Simulation summary

- MgTi2O5 in C2/c: r2SCAN+U E_form -3.2 eV per atom [measured: MgTi2O5 (Cmcm): formation enthalpy = -3.251 eV/atom (298 K, NIST-JANAF thermochemical tables)]
- InRbTe2 in I4/mcm, no. 140: r2SCAN+rVV10 rigidity modulus 13 GPa, tensile modulus 33 GPa
- ordered Mg0.75Zn0.25O in Pm-3m, no. 221, P_Mg defect: a hydrogen-like model (on r2SCAN's band mass) (remark: a hydrogen-like estimate) depth of the defect donor level from the conduction band edge (HSE06 hybrid functional) 0.03 eV
- GeP4SiZn2 in I-4, no. 82, Pb_Zn defect: the study of a defect (r2SCAN, against HSE06's band edges) E_f(defect) at E_F = (E_V + E_C)/2 for the most favorable chemical potentials 1.62 eV, formation energy of the defect on its preferred site (Fermi level at midgap, most favourable chemical potentials) 1.62 eV
- GeO8Ti3 in C222, no. 21: an optimally tuned hybrid (PBE-based, with a spin-orbit correction) calculated smallest vertical gap minus fundamental gap at the optimally tuned hybrid level 0.02 eV
- GaNaO2 in R-3m, no. 166: r2SCAN+rVV10 net magnetization 0.0 μB/atom
- Ca2LaO6Ru in Pc, no. 7: r2SCAN V/N 13 A^3/atom
- Ge4Hf2Ti3(1 2 1) surface in Pnma, no. 62: r2SCAN surface energy σ 1.9 J m-2